Calculated properties

We ran PBE on Ba₂Mn₂Sb₃Bi [Immm] (+3% biaxial strain in (001), no Poisson relaxation) and found that its mean nearest-neighbour distance is 3.130 Å, its minimum first-shell coordination distance d_min of Sb is 2.771 Å and its maximum first-shell Sb–neighbour separation r_max is 3.295 Å.
We ran PBE on HgNI [P2₁/c] (under 4 GPa) and found that its average volume per atom is 28 Å³ per atom.
We ran AM05 on Na2Au [I4/mcm] and found that its D(E) averaged from about 0.2 eV below to about 0.2 eV above E_F is 0.292 states/eV per atom.
When Y₄SbO₄Cl [P2/m] is calculated with PBE, the ρ is 5.186 g/cm^3, the mean nearest-neighbour distance is 2.412 Å, the length of lattice vector a is 6.697 Å, the unit-cell edge length b is 3.888 Å, the c is 7.096 Å and the β angle of the conventional unit cell is 91.15 °.
We ran r2SCAN on Ge₂Sb₂Se₅ [Cm] and found that its average volume per atom is 27 Å³ per atom.
We ran r2SCAN on Na2Zn2SiSe [P4mm] and found that its conduction-band effective mass is 0.14 m0.
When alpha-HgI₂ [P4₂/nmc] (ε_biax = +2.4% in the (001) plane) is calculated with PBEsol0, the theoretical electronic band gap is 2.5 eV. Experimentally, unstrained HgI2 (red, P42/nmc) has a band gap of 2.14 eV (polycrystal, 298 K, reflection).
We ran LDA on ZrO2 [Pca21] (remark: doubtful: it includes the strain energy of another functional's geometry) and found that its E_form is -3.8 eV per atom. When ZrO2 (monoclinic, P21/c) is measured, the formation enthalpy is -1094.3 kJ/mol (298 K).
We ran r2SCAN on VSnS4 [Cmmm] and found that its magnetic moment is 0.2 μB/atom.
When AlGa₂ScN₄ [P-42m] (ε_biax = +0.5% in the (001) plane) is calculated with PBE, the theoretical smallest valence-to-conduction band gap at the same k-point is 3.028 eV.
When chalcopyrite InAgS₂ is calculated with PBEsol (remark: without LO-TO splitting), the highest-frequency Γ mode without LO–TO splitting is 312 cm-1.
We ran PBEsol on GeSiO₄ [P2₁] (under 6 GPa) and found that its conduction-band effective mass is 0.48 m0.
When P-AuBr is calculated with GW (G₀W₀@PBE), the theoretical electronic band gap is 2.5 eV.
We ran MACE-MPA-0 (machine-learned potential) on AlGaN₂ [Pmc2₁] and found that its average volume per atom is 11 Å³ per atom.
When HfGeO₄ [R-3m] is calculated with PET-OMat-S (machine-learned potential), the average volume per atom is 26 Å³ per atom. Experimentally, HfGeO4 (I41/a) has a volume of 10.34 Å³/atom (diffraction).
We ran r²SCAN+SOC on Sn₂AuPd₅ [Amm2] and found that its D(E) averaged from about 0.2 eV below to about 0.2 eV above E_F is 0.357 states/eV per atom.
We ran r2SCAN on SnSSe [Cc] and found that its theoretical electronic band gap is 1.9 eV. Measurements on SnSSe (alloy, P-3m1) find a band gap of 1.59 eV (nanostructure, diffuse reflectance).
We ran PBE+U on Mn₂RbCs₂F₇ [I4/mmm] and found that its E_form is -3.0 eV per atom.
We ran PBE on Pd₂BaAs₂ [C2/m] and found that its ρ is 7.564 g/cm^3, its mean nearest-neighbour distance is 2.736 Å, its length of lattice vector a is 11.56 Å, its unit-cell edge length b is 4.532 Å, its c is 4.553 Å and its β angle of the conventional unit cell is 113.1 °.
We ran r²SCAN+rVV10 on ZrS2 [P-3m1] and found that its K_0 is 38 GPa. When ZrS2 (P-3m1) is measured, the bulk modulus is 32.7 GPa (powder, synchrotron XRD without pressure medium).
We ran PBEsol on NiK₂O₂ [I4/mmm] and found that its average volume per atom is 19 Å³ per atom. Experimentally, NiK2O2 (I4/mmm) has a volume of 20.06 Å³/atom (diffraction).
We ran LDA on HfBa₂S₄ [I4/mmm] (+1.5% biaxial strain in (100), no Poisson relaxation) and found that its theoretical smallest valence-to-conduction band gap at the same k-point is 0.913 eV.
We ran PET-OMAD-S (machine-learned potential) on AlGaBiInSb₄ [Aem2] and found that its frequency of the highest optical mode at Γ in the computed cell is 286.2 cm-1 and its total-energy difference E − E(ordered I-4) is -0.647 meV/atom.
We ran HSE06 on SnZrS₂Se₂ [Pm] (ε_biax = +1.2% in the (100) plane) (remark: doubtful: the gap is so narrow that the bands may be crossed or inverted) and found that its theoretical smallest valence-to-conduction band gap at the same k-point is 0.993 eV.
When KCl is calculated with PBE+D3(BJ), the theoretical smallest valence-to-conduction band gap at the same k-point is 5.266 eV. As measured, it has a band gap of 8.7 eV (rock salt, mostly low-temperature values).
When CuMn4FeS8 [F-43m] is calculated with LDA, the D(E) averaged from about 0.4 eV below to about 0.4 eV above E_F is 0.689 states/eV per atom, the spin polarization around the Fermi energy is -8.51 % and the largest single-site spin moment (m_max) is 2.192 μB.
When Cu₂Ag₂TeO₆ [C2/m] is calculated with PBE0, the magnetic moment is 0.0 μB/atom.
We ran PET-OMAD-S (machine-learned potential) on PtCuSn2 [Pnnm] (-1.5% biaxial strain in the (001) plane) and found that its average volume per atom is 19 Å³ per atom.
We ran r2SCAN on MnB₂ [P6/mmm] (ε_biax = +0.8% in the (0001) plane) and found that its D(E) averaged from about 0.4 eV below to about 0.4 eV above E_F is 0.138 states/eV per atom and its largest single-site spin moment (m_max) is 2.827 μB. Experiment gives unstrained MnB2 (P6/mmm) an ordered moment of 2.6 μB (powder, for Mn, neutron diffraction).
We ran LDA on HfSnSi2O8 [I-4m2] (+3% shear strain between [100] and [001]) and found that its theoretical smallest valence-to-conduction band gap at the same k-point is 2.472 eV.
When ErS [Fm-3m] is calculated with PBE (remark: not the ground state), the average volume per atom is 22 Å³ per atom. When ErS (Fm-3m) is measured, the volume is 20.15 Å³/atom (diffraction).
When BaMn2B2O7 [P1] is calculated with PBE+U, the E_form is -2.5 eV per atom.